Calculations on AgMo (#65) (-1% uniaxial strain along [001]) with LAK yield an electronic density of states near the Fermi level (within about 0.2 eV) of 0.728 states/eV per atom, a strain energy per atom of 0.400 meV atom⁻¹ and an applied uniaxial stress (σ > 0 for tension) of -1.210 GPa. With r2SCAN, we obtain for FeReAs (#189) a net spin moment of 0.36 μ_B/atom. Calculations on NbScPb<sub>2</sub>O<sub>6</sub> (#25) with PBEsol yield a density ρ of 7.887 g/cc, a mean distance to the closest neighbouring atom of 2.038 Å, a lattice parameter a of 4.002 Å, a cell length b of 8.060 Å, a lattice parameter c of 4.232 Å and a ⟨d<sub>NN</sub>⟩ (Pb site, 12-fold coordination) of 2.908 Å. Calculations on Cd2STe (P3m1) (+3% biaxial strain in the (0001) plane) with r2SCAN yield a strain energy per atom of 12.79 meV atom⁻¹ and an average in-plane stress (σ<sub>xx</sub> + σ<sub>yy</sub>)/2 (tensile > 0) of 2.194 GPa. With PBEsol, we obtain for AlBSb<sub>2</sub> (#164) an electronic density of states near the Fermi level (within about 0.2 eV) of 0.389 states/eV per atom. With PET-MAD-S 1.6 (machine-learned potential), we obtain for Sc<sub>2</sub>InN<sub>3</sub> (#139) a heat of formation of -1.44 eV/atom. With LDA, we obtain for AlB<sub>3</sub>As<sub>4</sub> (#12) (remark: doubtful: it includes the strain energy of another functional's geometry) a heat of formation of 0.33 eV/atom. Calculations on InN (-1.5% uniaxial strain along [0001], other dimensions held) with HSEsol yield a theoretical minimum direct band gap of 0.776 eV. Experimentally, unstrained InN (P63mc) has a band gap of 0.7 eV (300 K, direct). With LDA, we obtain for FeNaH<sub>4</sub> (#65) a V/N of 8.7 A^3/atom. Calculations on TaNb3V2C3 (Cm) with MACE-MPA-0 (machine-learned potential) yield a lowest zone-center optical phonon frequency (negative if imaginary) of 104.8 cm^-1. Calculations on MgCdZnS3 (P3m1) with PBE+D3(BJ) yield a theoretical E<sub>g</sub> of 1.69 eV. With GW (G0W0 from PBE), we obtain for SnHfS<sub>2</sub>Se<sub>2</sub> (#156) (+3% biaxial strain in the (0001) plane) a theoretical E<sub>g</sub> of 1.19 eV. Calculations on Ti2HgN2 (P4mm) with PW91 (remark: doubtful: it includes the strain energy of another functional's geometry) yield a heat of formation of -0.85 eV/atom. With r2SCAN, we obtain for low cristobalite (SiO<sub>2</sub>) a V/N of 14.3 A^3/atom. As measured, it has a volume of 14.11 Å³/atom (10 K, diffraction). With PBEsol, we obtain for HfZr3C4 (Pm-3m) (-2% uniaxial strain along [111]) an electronic density of states near the Fermi level (within about 0.2 eV) of 0.132 states/eV per atom, a strain energy per atom of 6.398 meV atom⁻¹ and an applied uniaxial stress (σ > 0 for tension) of -7.915 GPa. With r²SCAN+rVV10, we obtain for a sheet of ZnSn2O3 a hole effective mass m<sub>h</sub>* harmonically averaged over directions of 7.689 mₑ. With PBE, we obtain for AlTa<sub>3</sub>C<sub>2</sub> MAX phase (+2% biaxial strain in the (0001) plane) a lattice parameter a of 3.163 Å, a lattice parameter c of 18.99 Å, a density ρ of 11.99 g/cc, a mean distance to the closest neighbouring atom of 2.322 Å, a d<sub>min</sub>(Ta–first shell) of 2.206 Å and a maximum first-shell bond length around tantalum of 2.244 Å. When unstrained AlTa3C2 (P63/mmc) is measured, a = 3.09, c = 19.16 Å and the density is 12.2 g/cm³ (theoretical density from lattice parameters). With PBEsol, we obtain for Al<sub>4</sub>GaInN<sub>6</sub> (#156) a hole effective mass m<sub>h</sub>* harmonically averaged over directions of 0.760 mₑ. Calculations on CaV4O7 (C2/c) with PBE+U yield a lattice parameter a of 14.28 Å, a cell length b of 9.750 Å, a lattice parameter c of 5.618 Å and a conventional-cell β of 110.6 degrees. Calculations on defect chalcopyrite In<sub>2</sub>CdSe<sub>4</sub> (+1.2% biaxial strain in the (100) plane) with PET-OMAD-S (machine-learned potential) yield a strain energy per atom of 0.937 meV atom⁻¹ and an average in-plane stress (σ<sub>xx</sub> + σ<sub>yy</sub>)/2 (tensile > 0) of 0.438 GPa. Calculations on Nb<sub>2</sub>NiS<sub>5</sub> (#63) (-2.25% biaxial strain in the (010) plane) with PBE+D3(BJ) yield a lattice parameter a of 3.275 Å, a cell length b of 12.08 Å, a lattice parameter c of 14.69 Å, a density ρ of 4.627 g/cc, a mean distance to the closest neighbouring atom of 2.325 Å and a d<sub>min</sub>(Nb–first shell) of 2.435 Å. With PBE, we obtain for In2GaAlO6 (Cm) (-1.2% uniaxial strain along [100]) a theoretical minimum direct band gap of 1.371 eV. With PBEsol, we obtain for SnSi<sub>6</sub>C<sub>7</sub> (#160) (-3% uniaxial strain along [1-100]) a lattice parameter c of 54.45 Å, a density ρ of 4.048 g/cc, a mean distance to the closest neighbouring atom of 1.890 Å, a d<sub>min</sub>(C–first shell) of 1.839 Å, a maximum first-shell bond length around carbon of 2.036 Å and a mean lateral strain ε<sub>lat</sub> of 0.522 %. Calculations on Ba3HfTi2O9 (Amm2) with TPSS (remark: doubtful) yield a hole effective mass m<sub>h</sub>* harmonically averaged over directions of 1.248 mₑ.